Simulation summary

| Crystal | Space group | System | Theory | Remark | Result | experiment |
|---|---|---|---|---|---|---|
| TiNiSi4 | R-3m | neutral Ti-on-Si antisite (7-fold site), 24-atom cell, from the pure elements | PET-OMAD-S (machine-learned potential) | - | formation enthalpy 1.5 eV | - |
| SnGe(101̄0) surface | P6₃mc | 3.7 Å film, hydrogen-capped | PBE+D3 | - | γ (relative to bulk and molecular H₂) 0.417 J/m² | - |
| Ag(111) surface | Fm3̄m | 4.8 Å film | DFT-PBE | - | electron work function 4.5 eV | work function 4.6 eV (single crystal, (111) face, UPS secondary electron cutoff) |
| AlGa₂As₃(112̄0) surface | P3m1 | 6.0 Å film | r²SCAN+D3(BJ) | - | E_vac − E_VBM 5.4 eV | - |
| scheelite-type PbWO4 | I41/a | - | HSE06@PBE | - | calculated band-gap energy 4.7 eV | optical gap 4.2 eV (room-temperature reflectance maximum) |
| GaIn₃P₃Sb | Pm | neutral point defect Inᵢ, 32-atom cell | DFT-PBEsol | - | maximum displacement of a host atom from its unrelaxed position 2.572 Å | - |
| cubic ZnTe(110) surface | - | 17.2 Å film | bond-order (force field) | - | surface energy γ 0.7 J/m² | surface energy 0.56 J/m² ((110) face, fracture energy, fracture experiments) |
| BiSnSbTe₄ | P2₁/m | 2D slab, 2 layers | rev-vdW-DF2 | - | mean NN distance 3.067 Å; distance between the outermost atomic planes 25.17 Å; average interlayer spacing 13.95 Å | - |
| CuGaAl | F-43m | (110) surface, 10.1 Å film | PBE+D4 | doubtful | DOS within ~0.2 eV of E_F 0.280 states/eV per atom | - |
| IrO2 | P42/mnm | neutral O interstitial, 24-atom cell, Ir-rich | DFT (LDA) | doubtful: it includes the strain energy of another functional's geometry | formation enthalpy 4.1 eV | - |
| SnGeO₄ | Pmn2₁ | - | DFT (r2SCAN) | doubtful: it includes the strain energy of another functional's geometry | formation energy per atom -1.8 eV atom⁻¹ | - |
| Cd₂SSe | Pm | point defect As_Se (site 2 of 4), 1 in 8 | DFT-PBE | - | unit-cell edge length a 7.007 Å; b 4.239 Å; c lattice constant 14.97 Å; average distance from the dopant site to its 4 nearest neighbors 2.629 Å; ΔV_atom/V_atom -0.109 % | - |
| AlGa(101̄0) surface | R3̄m | 10.0 Å film | DFT (r2SCAN) | - | calculated band-gap energy 0.0 eV | - |
| Ga₄C₃(112̄0) surface | R3̄m | 6.7 Å film | DFT-PBEsol | - | surface energy γ 1.4 J/m² | - |
| rock-salt TiN | Fm-3m | (001) surface, 14.7 Å film | DFT-PBE | - | DOS within ~0.2 eV of E_F 0.445 states/eV per atom | - |
| HfSnO4 | Cmmm | (100) surface, 6.7 Å film | HSE06@PBE | - | calculated band-gap energy 3.5 eV | - |
| Mo₂W(001) surface | Cmcm | 4.4 Å film | DFT (r2SCAN) | - | electron work function 4.5 eV | - |
| Al₅GaN₆ | Cm | neutral point defect Ga_Al (site 3 of 5), 36-atom cell, from the pure elements | SevenNet-0 (machine-learned potential) | - | formation enthalpy 1.8 eV | - |
| rutile-type ZrO₂ | - | - | optB88-vdW | - | calculated widest band gap in the vicinity of the Fermi level 3.671 eV; calculated HOMO-LUMO energy gap ΔE_HL 3.671 eV | ZrO2 (phase not stated): band gap 5.8 eV |
| GeSb₂Se₄ | - | neutral point defect Ge_Se (site 4 of 4) in a sheet, 28-atom cell | rev-vdW-DF2 | doubtful | electron work function 5.2 eV | - |
| ZnGaScO₄(112̄0) surface | R3m | 6.5 Å film | DFT (LDA) | - | E_vac − E_VBM 6.4 eV | - |
| Li2ClBr | R-3m | - | DFT-PBE | - | unit-cell edge length a 3.772 Å; c lattice constant 18.46 Å | - |
| WVC(100) surface | Pmn2₁ | 5.9 Å film | DFT-PBE | - | DOS within ~0.2 eV of E_F 0.902 states/eV per atom | - |
| rock-salt HfN | Fm3̄m | neutral point defect V_N, 32-atom cell | DFT-PBEsol | - | DOS within ~0.4 eV of E_F 0.324 states/eV per atom | - |
| YOI | - | point defect Cl_O in a sheet, 1 in 8 | SevenNet-0 (machine-learned potential) | - | substitutional energy 4.2 eV | - |
| Ag₃Ni | Pm3̄m | - | rSCAN | doubtful | DOS within ~0.4 eV of E_F 0.564 states/eV per atom | - |
| TiTaW2 | Cmm2 | (010) surface, 9.2 Å film | DFT-PBE | - | electron work function 4.7 eV | - |
| SnSi₂Ge₃ | P3m1 | point defect Sb_Ge (next to 1 Ge and 3 Sn), 1 in 12 | AM05 | doubtful | DOS within ~0.4 eV of E_F 0.177 states/eV per atom | - |
| PtTe | R3̄m | neutral point defect Teᵢ, 28-atom cell, Te-rich | DFT-PBE | doubtful: it includes the strain energy of another functional's geometry | formation enthalpy 2.1 eV | - |
| Sc4C3N | Pm-3m | - | r²SCAN+D3(BJ) | - | V/N 12 Å3/atom | - |
| SnPb₂S₃ | P3̄m1 | neutral point defect V_Sn, 24-atom cell | DFT-PBEsol | - | calculated HOMO-LUMO energy gap ΔE_HL 0.000 eV | - |
| AlGa₂P₃ | I4̄m2 | - | DFT-PBEsol | - | calculated widest band gap in the vicinity of the Fermi level 1.471 eV; calculated HOMO-LUMO energy gap ΔE_HL 1.471 eV | - |